Calculated properties

When SnSiO4 [I41md] is calculated with PBE, the hole eff. mass (directional harmonic avg.) is 1.426 m0.
When Lu<sub>2</sub>TaNbO<sub>8</sub> [No. 3] is calculated with PBE, the mean atomic volume is 12.2 Å3/atom.
When B<sub>2</sub>NP [No. 35] is calculated with r²SCAN+D3(BJ), the CBM effective mass is 0.42 m0.
We ran HSE06@PBE on w-boron nitride ((0001) biaxial strain, ε<sub>∥</sub> = +1.5%, ε<sub>⊥</sub> = 0) and found that its computed lowest direct bandgap is 9.734 eV. Experimentally, BN (hexagonal (h-BN), P63/mmc) has a smallest direct gap of 6.4 eV (film, 300 K, photocurrent spectroscopy).
When alpha-titanium [No. 194] is calculated with SevenNet-l3i5 (machine-learned potential), the ΔE relative to P6/mmm is -27.78 meV per atom.
We ran HSE06@PBE on a sheet of GeBi<sub>2</sub>Te<sub>4</sub> and found that its computed lowest direct bandgap is 1.084 eV.
We ran r2SCAN on LiTlCl<sub>3</sub> [No. 225] and found that its density is 3.145 g/cm^3, its mean nearest-neighbour distance is 2.889 Å, its unit cell dimension a is 11.03 Å and its average of the 12 shortest interatomic distances from the Li site is 3.903 Å.
We ran PBEsol on CdIn<sub>2</sub>GeO<sub>6</sub> [No. 187] and found that its DOS near E<sub>F</sub> (about ±0.2 eV) is 0.087 states/eV per atom.
When Ni<sub>3</sub>HgC [No. 221] is calculated with PET-OMat-S (machine-learned potential), the K<sub>0</sub> is 190 GPa.
When AlB<sub>2</sub>N<sub>3</sub> [No. 8] (under 12 GPa) is calculated with HSE06@PBE, the computed lowest direct bandgap is 4.633 eV.
When Rb<sub>2</sub>AgSb [No. 63] (+1.6% equibiaxial strain in (100)) is calculated with GLLB-SC, the computed lowest direct bandgap is 2.752 eV.
When half-Heusler VFeSb (using the NbFeSb cell parameters) is calculated with PBEsol, the G<sub>Hill</sub> is 49.49 GPa, the VRH-averaged elastic modulus E is 130.5 GPa, the single-crystal elastic constant C11 is 225.7 GPa, the single-crystal elastic constant C12 is 66.74 GPa and the single-crystal elastic constant C44 is 35.69 GPa.
When Co<sub>2</sub>Ni<sub>3</sub>Si<sub>10</sub> [No. 166] (+1.6% equibiaxial strain in (0001)) is calculated with PBEsol, the strain perpendicular to the (0001) plane is -1.036 %.
When VTiSi<sub>2</sub> [No. 65] is calculated with LAK, the formation enthalpy is -0.33 eV per atom.
We ran HSE06@PBE on Ge<sub>2</sub>Y<sub>2</sub>Te<sub>5</sub> [No. 164] (+1.5% equibiaxial strain in (0001)) and found that its computed band gap is 1.28 eV.
We ran rev-vdW-DF2 on MoVTe<sub>2</sub>Se<sub>2</sub> [No. 156] (+1% equibiaxial strain in (0001)) and found that its DOS near E<sub>F</sub> (about ±0.2 eV) is 0.297 states/eV per atom, its spin polarization near the Fermi level is -42.45 %, its maximum local spin moment is 0.788 μ_B, its strain energy is 2.271 meV per atom and its mean in-plane stress (negative in compression) is 1.540 GPa.
We ran optB88-vdW on SnGeSeTe [No. 160] (remark: doubtful: it includes the strain energy of another functional's geometry) and found that its formation enthalpy is -0.31 eV per atom.
We ran PET-OMAD-S (machine-learned potential) on Ni<sub>3</sub>Sn<sub>2</sub>Sb<sub>2</sub> [No. 12] (-2% equibiaxial strain in (100)) and found that its strain energy is 5.614 meV per atom and its mean in-plane stress (negative in compression) is -2.704 GPa.
We ran rVV10 on ScBN<sub>2</sub> [No. 187] and found that its formation enthalpy is 0.03 eV per atom.
When Co<sub>2</sub>Pd [No. 71] (+1.5% equibiaxial strain in (001)) is calculated with PBEsol, the unit cell dimension a is 2.628 Å, the cell length b is 3.548 Å, the c is 7.803 Å, the density is 10.24 g/cm^3, the mean nearest-neighbour distance is 2.505 Å and the smallest first-neighbour distance of palladium is 2.530 Å.
We ran rev-vdW-DF2 on SnZnS<sub>2</sub> [No. 6] (-3% equibiaxial strain in (010)) and found that its unit cell dimension a is 4.212 Å, its cell length b is 3.960 Å, its c is 5.813 Å, its density is 4.354 g/cm^3, its mean nearest-neighbour distance is 2.373 Å and its smallest first-neighbour distance of sulfur is 2.282 Å.
We ran PBE+D3(BJ) on β-silicon nitride (input structure in space group P63/m) (remark: doubtful: it includes the strain energy of another functional's geometry) and found that its formation enthalpy is -1.21 eV per atom. Measurements on it find a formation enthalpy of -828 kJ/mol (powder, 298.15 K, fluorine combustion calorimetry).
When Al<sub>4</sub>P<sub>2</sub>AsSb [No. 25] (+3% uniaxial strain parallel to [001]) is calculated with PBEsol, the wavenumber of the lowest-lying optical phonon at the Brillouin zone centre (negative if imaginary) is 65.36 cm^-1.
When Ta<sub>3</sub>CN<sub>2</sub> [No. 38] is calculated with AM05, the computed band gap is 0.00 eV.